TiAu (No. 187), superlattice, 1/1 stacking by LDA -> net magnetic moment 0.19 μB per atom
vanadium disulfide (No. 122) by GGA-PBE -> net magnetic moment 0.33 μB per atom
Mn2CuCoSnGe (No. 187), superlattice, 1/1 stacking by GGA-PBEsol -> net magnetic moment 1.06 μB per atom
CoNiTa4 (No. 123), superlattice, 1/1 stacking by revTPSS -> net magnetic moment 0.21 μB per atom
2H-barium manganite (No. 194) by r²SCAN (remark: not the ground state) -> net magnetic moment 0.60 μB per atom
Bi2AlRuO6 (No. 146), superlattice, 2/2 stacking by GGA-PBEsol -> net magnetic moment 0.08 μB per atom
Co2PdPtNi2 (No. 156), superlattice, 1/1 stacking by GGA-PBEsol -> net magnetic moment 0.93 μB per atom
PtNiCu (No. 156) by GGA-PBE -> net magnetic moment 0.22 μB per atom
Co2AgZn (No. 12) by WC -> net magnetic moment 0.70 μB per atom
full-Heusler Co2MnSb by GGA-PBE -> net magnetic moment 1.50 μB per atom
MnNi3Al4 (No. 123) by r²SCAN -> net magnetic moment 0.31 μB per atom
Fe2SbSe (No. 187) by GGA-PBEsol -> net magnetic moment 0.60 μB per atom
Fe2Pt4CuNi (No. 123), superlattice, 1/1 stacking by GGA-PBEsol (remark: not the ground state) -> net magnetic moment 1.09 μB per atom
CeCuZnP2 (P3m1) by GGA-PBE -> net magnetic moment 0.19 μB per atom
PdRuCo8 (P2/m), 1 + 1 superlattice by GGA-PBEsol -> net magnetic moment 1.35 μB per atom
FeCoNi (Pmm2), 1 + 1 superlattice by GGA-PBE -> net magnetic moment 1.59 μB per atom [lab value: Fe0.333Co0.333Ni0.333 (alloy, Fm-3m): saturation moment per atom = 1.702 μB (5 K, SQUID magnetometry)]
Pb2MnSe2Te (No. 156) by GGA-PBEsol -> net magnetic moment 0.83 μB per atom
MnNiSi (No. 194) by GGA-PBEsol -> net magnetic moment 0.78 μB per atom [lab value: MnNiSi (Pnma): saturation moment per atom = 0.773 μB (300 K, at 20 kOe)]
CrFeN2 (No. 156) by LDA -> net magnetic moment 0.37 μB per atom
Ti2CoCu (No. 129) by BLYP -> net magnetic moment 0.27 μB per atom
Ti2Cr2CN3 (No. 65), superlattice, 1/1 stacking by GGA-PBEsol -> net magnetic moment 0.35 μB per atom
CoPd (No. 166), superlattice, 1/1 stacking by GGA-PBEsol -> net magnetic moment 1.07 μB per atom [lab value: CoPd (phase not stated): saturation moment per atom = 1.16 μB]
Cr2S2Se, 2D sheet by LDA (remark: doubtful: the cells may be in different spin or electronic states, so their differences needn't come from the stated change) -> net magnetic moment 0.95 μB per atom
FeCoB2 (Pmn21) by GGA-PBEsol -> net magnetic moment 0.28 μB per atom
iron(II) bromide, 2D sheet, bilayer, parallel stacking, Br above subsurface Br by rev-vdW-DF2 -> net magnetic moment 1.33 μB per atom
MnBi2Te4, 2D sheet, bilayer, one layer rotated by 180°, Te directly above Te by r²SCAN+rVV10 -> net magnetic moment 0.71 μB per atom
VSnSe4 (No. 164) by LDA -> net magnetic moment 0.18 μB per atom
MnFeW2Si4 (Pmc21), 2 + 2 superlattice by r²SCAN+rVV10 -> net magnetic moment 0.42 μB per atom
PrTaTe (P4/nmm) by GGA-PBE -> net magnetic moment 0.76 μB per atom
Ba2CoAgAs2 (No. 25) by GGA-PBEsol -> net magnetic moment 0.20 μB per atom
TiVO4 (No. 113), superlattice, 2/2 stacking by PBE+U -> net magnetic moment 0.17 μB per atom
NbCr2RuN2 (No. 99) by GGA-PBEsol -> net magnetic moment 0.08 μB per atom